Calculated properties

LDA run on ZnTe (P6422) finished: mean atomic volume = 24 Å³ per atom; vs expt.: ZnTe (F-43m): volume = 28.08 Å³/atom (diffraction)
PET-OMAD-S (machine-learned potential) run on open-framework elemental silicon (Si24) finished: bulk modulus K = 78 GPa; vs expt.: bulk modulus = 91 GPa (powder, synchrotron X-ray diffraction in a diamond anvil cell)